NiCoPd [No. 107] by MACE-MPA-0 (machine-learned potential) -> G_Hill 87.72 GPa, aggregate Young's modulus Y (VRH) 227.4 GPa, elastic modulus C11 313.8 GPa, elastic modulus C12 88.91 GPa, elastic modulus C13 152.0 GPa, elastic modulus C33 260.5 GPa
Ca₁₀As₅ClBr₄ [No. 166] by PET-OMat-S (machine-learned potential) -> G_Hill 18.04 GPa, aggregate Young's modulus Y (VRH) 45.19 GPa, elastic modulus C11 64.71 GPa, elastic modulus C12 20.65 GPa, elastic modulus C13 15.15 GPa, elastic modulus C33 47.09 GPa
cubic PbZrO3 [Pm-3m] by r²SCAN -> G_Hill 85.79 GPa, aggregate Young's modulus Y (VRH) 220.7 GPa, elastic modulus C11 331.5 GPa, elastic modulus C12 92.24 GPa, elastic modulus C44 68.50 GPa; vs expt.: C11 = 180 GPa (cubic perovskite, single crystal, paraelectric phase, just above Tc, slightly clamped, Brillouin light scattering), C44 = 71.3 GPa (cubic perovskite, single crystal, paraelectric phase, about 151 K above the antiferroelectric transition, Brillouin light scattering)
TiCuAl [No. 107], on the lattice of NiCuAl by PET-OMat-S (machine-learned potential) -> G_Hill 69.98 GPa, aggregate Young's modulus Y (VRH) 192.6 GPa, elastic modulus C11 276.8 GPa, elastic modulus C12 236.2 GPa, elastic modulus C13 243.4 GPa, elastic modulus C33 366.4 GPa
MgCd₂S₃ [No. 186] by PET-OMAD-S+D3(BJ) (machine-learned potential) -> G_Hill 15.22 GPa, aggregate Young's modulus Y (VRH) 42.27 GPa, elastic modulus C11 84.65 GPa, elastic modulus C12 56.87 GPa, elastic modulus C13 47.81 GPa, elastic modulus C33 92.87 GPa
ScInN2 [P4/mmm] by SevenNet-l3i5+D3(BJ) (machine-learned potential) -> G_Hill 102.8 GPa, aggregate Young's modulus Y (VRH) 261.1 GPa, elastic modulus C11 341.7 GPa, elastic modulus C12 123.0 GPa, elastic modulus C13 116.1 GPa, elastic modulus C33 308.1 GPa
MgHg₄S₅ [No. 119], on the lattice of CdHg4S5 by GGA-PBEsol -> G_Hill 16.86 GPa, aggregate Young's modulus Y (VRH) 45.84 GPa, elastic modulus C11 83.57 GPa, elastic modulus C12 32.72 GPa, elastic modulus C13 47.95 GPa, elastic modulus C33 65.14 GPa
W₃MoSe₄Te₄ [No. 25] by PET-MAD-S 1.6+D3(BJ) (machine-learned potential) -> G_Hill 22.85 GPa, aggregate Young's modulus Y (VRH) 56.51 GPa, VRH Poisson's ratio 0.237
SiSn [No. 44] by GFN1-xTB (tight binding) -> G_Hill 18.58 GPa, aggregate Young's modulus Y (VRH) 50.69 GPa, VRH Poisson's ratio 0.364, empirically estimated Vickers hardness 2.805 GPa, longitudinal wave velocity of the polycrystalline aggregate 4.519 km/s, shear sound speed (polycrystalline) 2.089 km/s
wurtzite boron nitride by PET-MAD-S 1.6 (machine-learned potential) -> G_Hill 376.0 GPa, aggregate Young's modulus Y (VRH) 839.3 GPa, elastic modulus C11 913.6 GPa, elastic modulus C12 126.6 GPa, elastic modulus C13 44.53 GPa, elastic modulus C33 1022 GPa; vs expt.: BN (phase not stated): Young's modulus = 83 GPa (ceramic, hot pressed, about 5% porosity); BN (zincblende, F-43m): shear modulus = 399 GPa (single crystal, Brillouin scattering)
As2Sb2SeTe5 [R3m] by SevenNet-0+D3(BJ) (machine-learned potential) -> G_Hill 9.62 GPa, aggregate Young's modulus Y (VRH) 27.02 GPa, elastic modulus C11 59.79 GPa, elastic modulus C12 38.72 GPa, elastic modulus C13 39.82 GPa, elastic modulus C33 66.19 GPa
B₅P₃As₂ [No. 160] by PET-OMAD-S (machine-learned potential) -> G_Hill 119.8 GPa, aggregate Young's modulus Y (VRH) 283.2 GPa, elastic modulus C11 323.4 GPa, elastic modulus C12 69.63 GPa, elastic modulus C13 52.74 GPa, elastic modulus C33 338.0 GPa